Calculated properties

1. Fr2KScCl6 (Fm-3m): HSE06+BSE binding energy of the lowest direct exciton 1.991 eV, energy of the lowest bright exciton 4.166 eV, onset of strong absorption (10 per μm) 4.083 eV, reflectance at 589 nm 8.102 %, refractive index at 589 nm 1.796
2. PtPd4Cu3 (Pmmm): EAM (force field) (remark: without LO-TO splitting) highest zone-center phonon 232 cm-1
3. BaLuTe2F (P4/mmm): WC volume 29.8 Å³/atom
4. dipotassium trisulfide (K2S3) (Cmc2_1): DFT (PBEsol) volume 26.2 Å³/atom [measured: volume 27.08 Å³/atom (diffraction)]
5. eriochalcite (H4CuO2Cl2), under 2.5 GPa: r²SCAN+rVV10 (remark: doubtful) electron effective mass 2.26 m_e
6. beta-oxygen (R-3m): rVV10 volume 17.7 Å³/atom
7. W5TaNi2 (P-4m2): hybrid DFT (HSE06) density of states within about 0.2 eV of the Fermi level 0.746 states/eV per atom
8. C23H6F10O2S2 (P-1), under 2 GPa: r²SCAN+D3(BJ) calculated smallest direct gap 1.287 eV
9. CdI2-type silicon(IV) sulfide (P-3m1): r²SCAN+D3(BJ) hole mass (harmonic mean over directions) 0.497 m_e
10. RbVBr3 (P63/mmc): DFT (LDA) magnetic moment 0.60 μB/atom
11. BaGe3Te4 (Pm): SCAN0 calculated smallest direct gap 1.763 eV, median energy of the optical transitions 4.197 eV
12. Ni4SnSb (P4mm): DFT (LDA) density of states within about 0.2 eV of the Fermi level 0.661 states/eV per atom
13. NbSn (P213): DFT (r2SCAN) formation energy -0.11 eV/atom
14. PdPt2NiGe2 (P3m1), +3% strain along the [1-100] axis, no transverse cell relaxation: DFT (PBEsol) density of states within about 0.2 eV of the Fermi level 0.424 states/eV per atom, energy relative to the unstrained cell 10.36 meV/atom, uniaxial stress, positive in tension 7.337 GPa
15. C6H6N2OSe2 (P2_1): r²SCAN+D3(BJ) density 2.373 g/cm³, mean distance to the nearest neighbour 1.254 Å, lattice constant a 9.183 Å, lattice constant b 4.614 Å, lattice constant c 10.14 Å, β of the conventional cell 114.2 °
16. tetradymite (Bi2Te2S) (R-3m): rev-vdW-DF2 volume 31.7 Å³/atom [measured: volume 32.29 Å³/atom (diffraction)]